monoclinic V4Ba3O13 (C2/c) by RPBE (remark: it relaxed far from the starting structure) → ε(0) 12 [experiment: static permittivity = 9.6 (polycrystal, microwave dielectric measurement)]
cubic BAs (F-43m) by BLYP → ε(0) 10
cubic perovskite CoRbF3 by r²SCAN+D3, with PBEsol+U's ε∞ → ε(0) 6 [experiment: static permittivity = 6.14 (capacitance at 100 kHz)]
β-Ga2O3 by PBE+D3 → ε(0) 12 [experiment: static permittivity = 10 (approximate)]
scheelite-type PbWO4 (I41/a) by r²SCANh → ε(0) 25 [experiment: static permittivity = 21.4 (ceramic, microwave frequency)]
NaI (Fm-3m) by r²SCAN+rVV10 → ε(0) 6 [experiment: static permittivity = 7.28 (298 K)]
rock-salt NaBr (Fm-3m) by PBE+D3 → ε(0) 6 [experiment: static permittivity = 5.99 (at 2 MHz)]
ScF3 (Pm-3m) by GGA-PBE → ε(0) 9